When LiAsSe2 (Cc) is measured, the volume is 21.74 Å³/atom (100 K, diffraction). Calculations on LiAsSe2 [P4/mmm] with DFT-PBEsol yield a cell volume per atom of 19.2 Å³ per atom.
With DFT-PBE, we obtain for BaCa2PbO [P4/mmm] ((100) plane strained biaxially by +1%) (remark: without LO-TO splitting) an ω_max(Γ) of 268 cm⁻¹.
With DFT-PBE, we obtain for Fe3CuSbP [Pmc2_1] a length of lattice vector a of 3.663 Å, a b of 7.238 Å and a cell length c of 6.089 Å.
With CHGNet 0.3.0+D3(BJ) (machine-learned potential), we obtain for ScGaAlN3 [I4mm] ((001) plane strained biaxially by -3%) a cell volume per atom of 9.5 Å³ per atom.
Calculations on Te2MoO9 [P-3m1] with DFT-PBE (remark: doubtful: the gap is so narrow that the bands may be crossed or inverted) yield a calculated bandgap energy of 0.11 eV.
With DFT-r2SCAN, we obtain for Ba2CuS3 [P-6] a calculated bandgap energy of 0.00 eV.
Calculations on GaAlP2 [P3m1] with DFT-PBE yield a cell volume per atom of 20.9 Å³ per atom.
With DFT-PBEsol, we obtain for BaIn4 [I4/mmm] a formation energy from the elements of -0.40 eV per atom.
Calculations on Zr5TiN6 [C2/m] (+3% uniaxial strain along [001]) with DFT (LDA) yield a cell volume per atom of 11.3 Å³ per atom.
Calculations on MgZn2O3 [P3m1] (on the lattice of CdZn2O3) with optB86b-vdW yield a hole effective mass mh* harmonically averaged over directions of 0.753 mₑ.
With rev-vdW-DF2, we obtain for a free-standing 2D crystal of GeSb2S4 an average nearest-neighbor distance of 2.659 Å, a z_max − z_min of the atomic positions of 10.06 Å, a length of lattice vector a of 3.851 Å and a mean first-shell distance at the S site of 2.729 Å.
Calculations on a free-standing 2D crystal of PbSe with DFT-PBE yield an E_vac − E_CBM of 3.33 eV.